Calculated properties

| Crystal | Symmetry | Case | measured | Functional | Remark | Result |
|---|---|---|---|---|---|---|
| InGaPBi | Cc | - | - | PBEsol+D3(BJ) | doubtful: it includes the strain energy of another functional's geometry | formation energy -0.03 eV per atom |
| Cu3Au-type Pt3Cd | - | using the Pt3In cell parameters | - | HISS+SOC | without LO-TO splitting | highest zone-center phonon frequency 194 cm⁻¹ |
| 1T-PtS2 | P-3m1 | biaxially strained by -3% in the (10-10) plane | unstrained PtS2 (P-3m1): volume 18.26 Å³/atom (diffraction) | optB88-vdW | - | volume 18.3 Å³ per atom |
| NbIrCo2 | P4/mmm | biaxially strained by +1.6% in the (110) plane | - | HSE06 | - | lowest optical phonon at the zone centre (negative if imaginary) 146.3 cm⁻¹ |
| AcBr2I | Cmcm | - | - | r2SCAN | - | volume 34.9 Å³ per atom |
| CuAgB2S4 | I-4 | - | - | r2SCAN | - | lowest optical phonon at the zone centre (negative if imaginary) 65.24 cm⁻¹ |
| MnFePtGa | F-43m | using the MnFeNiGa cell parameters | - | BLYP | - | net magnetic moment 1.02 μB per atom |
| B2 TiCu | - | using the TiRu cell parameters | - | r2SCAN | - | density of states within about 0.2 eV of the Fermi level 0.556 states/eV per atom; mean Fermi velocity 3.985 10⁵ m/s; spin polarisation near the Fermi level -11.44 %; largest spin moment on one atom 0.697 μB |
| SrSnO3 | Imma | +6.75% shear, axes [001] and [100] | unstrained SrSnO3 (Pnma): static permittivity 12 (ceramic) | r²SCAN+D3(BJ)-ATM | - | static dielectric constant 16.6 |
| CoSn2 | I4/mcm | uniaxial strain ∥ [100]: +1.2% | unstrained CoSn2 (I4/mcm): volume 18.42 Å³/atom (diffraction) | HSE06 | - | volume 17.8 Å³ per atom |
| MgNi2AuN | P4/mmm | - | - | PET-OMat-S (machine-learned potential) | - | elastic constant C44 37.61 GPa; Poisson's ratio (Hill average) 0.341; longitudinal speed of sound in a polycrystal 4.775 km/s; transverse speed of sound in a polycrystal 2.346 km/s; elastic Debye temperature 339.6 K |
| ordered GaAs0.8Sb0.2 | I-4m2 | - | - | r2SCAN | - | volume 23.9 Å³ per atom |
| Si3C | P3m1 | - | - | r2SCAN | - | volume 14.8 Å³ per atom |
| Cs2YbCl4 | I4/mmm | +1.5% biaxial strain in (001), no Poisson relaxation | - | HSE06 | without LO-TO splitting | highest zone-center phonon frequency 206 cm⁻¹ |
| TiNbMoSi5 | P4/mmm | - | - | PBEsol | - | formation energy -0.10 eV per atom |
| Pd5Al3 | Cmmm | - | - | rVV10 | - | density of states within about 0.2 eV of the Fermi level 0.383 states/eV per atom |
| LiCu3 | Pmm2 | - | - | revTPSS | doubtful | mean Fermi velocity 8.001 10⁵ m/s |
| CaSnO3 | R-3 | +2% biaxial strain in the (0001) plane | - | PBEsol | - | energy relative to the unstrained cell 9.534 meV/atom; mean in-plane stress, positive in tension 5.652 GPa |
| LaSbO4 | I41/a | - | - | PBEsol | - | calculated band gap 2.68 eV |
| Li2IrGa | F-43m | - | - | optB88-vdW | - | density of states within about 0.2 eV of the Fermi level 0.298 states/eV per atom; mean Fermi velocity 8.020 10⁵ m/s |
| InSiTe2S | C2 | under an applied pressure of 0.5 GPa | - | HSE06+D3(BJ) | - | volume 26.0 Å³ per atom |
| ordered Rb0.5K0.5Br | R-3m | - | - | PBEsol | - | formation energy -1.85 eV per atom |
| ordered Al0.25Ga0.75Y | P4/mmm | - | - | r2SCAN | - | density 5.366 g/cm³; mean distance to the nearest neighbour 3.094 Å; lattice constant a 5.056 Å; lattice constant c 7.162 Å; mean distance from the Al site to its 8 nearest neighbours 3.107 Å |
| Cu3N | P6322 | on the lattice of Ni3N | unstrained Cu3N (anti-ReO3, Pm-3m): optical gap 1.92 eV (UV-vis absorption) | PBEsol+SOC | - | calculated band gap 0.00 eV |